Q: What does HSEsol give for a two-dimensional (2D) nanosheet of Zr$_{4}$Se$_{4}$TeS$_{3}$ (remark: doubtful)?
A: The ionization energy is 6.03 eV.

Task: estimate the PBE+D3(BJ) result for a sheet of Sb4Ga2Se6Te3 (space group Cm) (1 layer) (remark: doubtful).
Answer: ionization energy 4.74 eV

Task: estimate the PBE result for a neutral vacant Pt site (VPt) in a sheet of platinum disulfide (in-plane strain ε$_{xx}$ = ε$_{yy}$ = +2%, 36 atoms per cell).
Answer: ionization energy 5.50 eV

Q: What does PBE0@PBE give for the (010) surface of Ge2N2O (space group Cmc21) (5.8 Å film)?
A: The ionization energy is 7.64 eV.

Task: estimate the PW91 result for a (1 1 0)-oriented surface of BC8 germanium (5.0 Å slab, dangling bonds saturated with H).
Answer: ionization energy 4.88 eV

Task: estimate the r2SCAN result for a (1 1 0)-oriented surface of NaLiCl$_{2}$ (space group #123) (film thickness 8.1 Å).
Answer: ionization energy 7.06 eV

Q: What does PBEsol give for the (001) surface of alpha-NaVO3 (space group C2/c) (8.3 Å film)?
A: The ionization energy is 7.00 eV.

Q: What does PBE+D3(BJ) give for the (0001) surface of ilmenite-type MgSnO3 (space group R-3) (18.8 Å film)?
A: The ionization energy is 6.14 eV.

Q: What does PBE give for a (11$\bar{2}$0)-oriented surface of MgZnO$_{2}$ (space group #156) (film thickness 9.9 Å)?
A: The ionization energy is 5.77 eV.

Task: estimate the r2SCAN result for a sheet of BiSbSe3 (space group R3m) (3 layers) (remark: doubtful).
Answer: ionization energy 5.43 eV

Q: What does HSE06 give for a (11$\bar{2}$0)-oriented surface of Ga$_{2}$Al$_{3}$Sb$_{5}$ (space group #8) (film thickness 6.5 Å)?
A: The ionization energy is 5.20 eV.

Q: What does PBE give for a (11$\bar{2}$0)-oriented surface of In$_{5}$P$_{3}$AsSb (space group #160) (film thickness 8.7 Å)?
A: The ionization energy is 4.97 eV.

Q: What does HSE06@PBE give for a (10$\bar{1}$0)-oriented surface of InGaS$_{3}$ (space group #155) (film thickness 7.4 Å)?
A: The ionization energy is 7.01 eV.

Task: estimate the r2SCAN result for a two-dimensional (2D) nanosheet of GeBi$_{2}$Te$_{4}$ (remark: doubtful).
Answer: ionization energy 4.71 eV

Task: estimate the r2SCAN+rVV10 result for a (1 0 0)-oriented surface of o-hafnium oxide (space group #29) (film thickness 10.5 Å).
Answer: ionization energy 7.49 eV

Task: estimate the PBE0@PBE result for a (11$\bar{2}$0)-oriented surface of GaAlN$_{2}$ (space group #156) (film thickness 7.9 Å).
Answer: ionization energy 6.96 eV

Q: What does PBE give for a (1 0 0)-oriented surface of tetragonal tungsten trioxide (space group #130) (film thickness 5.3 Å)?
A: The ionization energy is 8.38 eV.

Q: What does PBE give for a (0 1 0)-oriented surface of scandium(III) selenide (space group #62) (film thickness 3.8 Å)?
A: The ionization energy is 6.25 eV.

In the lab, ZnSnP2 (I-42d) shows an ionisation energy of 5.2 eV.
Task: estimate the rev-vdW-DF2 result for a (1 1 0)-oriented surface of chalcopyrite zinc tin phosphide (space group #122) (film thickness 4.0 Å).
Answer: ionization energy 5.51 eV

Task: estimate the r2SCAN+rVV10 result for the (010) surface of InGaAlP3 (space group Imm2) (5.9 Å film).
Answer: ionization energy 5.55 eV

Task: estimate the PBE result for a (1 1 0)-oriented surface of chalcopyrite cadmium germanium arsenide (space group #122) (film thickness 4.2 Å).
Answer: ionization energy 5.21 eV

Q: What does PBEsol give for a (1 1 0)-oriented surface of PbSn$_{4}$Se$_{5}$ (space group #139) (film thickness 9.0 Å)?
A: The ionization energy is 4.08 eV.

Task: estimate the PBEsol result for the (100) surface of KAgSb2S4 (space group C2) (10.2 Å film).
Answer: ionization energy 5.04 eV

Experimentally, the (110) surface of GaAs (F-43m) has an ionisation energy of 5.47 eV ((110) face, 300 K, photoelectric threshold).
Q: What does PBE give for a (1 1 0)-oriented surface of cubic gallium arsenide (film thickness 22.0 Å)?
A: The ionization energy is 4.79 eV.